DFT results

Compound  Space group  System  Functional  Calculated electronic band gap [eV]  measured
ScGaAl2N4  Pm  -  HSE06  4.36  -
Fe6GeSi  P4/mmm  -  PBEsol  0.00  -
TaSbO5  I4mm  at 7.5 GPa  PBE  2.03  -
demicheleite-(Br) (BiSBr)  -  +3% equibiaxial strain in (100)  revPBE+D3(BJ)  1.87  unstrained BiSBr (SbSI type, Pnma): band gap = 1.88 eV
TaP  I41md  -4.5% uniaxial strain along [100]  HSE06  0.00  unstrained TaP (I41md): band gap = 0 eV (metallic, no gap)
HfTi2SiO8  Pm  -  PBE  1.78  -
β-H2CdO2  -  -  HSE06  3.32  H2CdO2 (P-3m1): band gap = 4.45 eV (nanostructure, 40 nm, optical absorption)
Sr2H2ClBr  P4mm  shear strain of +4.5% between the [110] and [001] directions  GW (G0W0@PBE)  5.90  -
Mg2Mn3AlSe8  R-3m  -1% equibiaxial strain in (11-20)  PBEsol  0.00  -
Li3Bi  Fm-3m  at the lattice parameters of Li3Zn  PBE  0.45  -
In4PAsSb2  P3m1  -0.75% equibiaxial strain in (0001)  HSE06  0.00  -
Sr2HfZrO6  P21/c  +2.4% biaxial strain in the (001) plane, other dimensions held  TASK  4.88  -
Ga2AlN3  R3  -  PBEsol  2.57  Ga2AlN3 (alloy, P63mc): band gap = 4.09 eV (film, photoluminescence peak)
HfSnSi2O8  Immm  -  HSE03  4.20  -
MgAl2O4  Imma  +1.2% equibiaxial strain in (010)  PBE0@PBE  6.89  -
γ-Si3N4  Fd-3m  -  HSE06@PBE  4.66  band gap = 4.8 eV (c (cubic))
K2N2O3S3  Pm  -  HSE06@PBE  2.09  -
wurtzite HgTe  -  initial space group Cmc21  PBE  0.00  HgTe (phase not stated): band gap = 0.0 eV (zero-gap material)
BaSi6N8  Imm2  -1% equibiaxial strain in (100)  r²SCAN  3.80  -
IrCu3Al8  C222  +1% equibiaxial strain in (001)  r²SCAN  0.00  -
10H-ZnS  P63mc  -1% uniaxial strain along [11-20]  PBE0@PBE  4.07  unstrained ZnS (phase not stated): band gap = 3.8 eV (direct)
Hf3Ru2CoAs3  Amm2  -0.75% equibiaxial strain in (001)  PBE  0.00  -
Al2AsSb  P3m1  at the lattice parameters of Ga2AsSb  r2SCANh  1.52  -
SiGe  Cm  -  rSCAN  0.68  Si0.5Ge0.5 (alloy, amorphous): optical gap = 1.43 eV (film, hydrogenated a-Si,Ge:H, about 50 at.% Ge, magnetron sputtered, Tauc plot)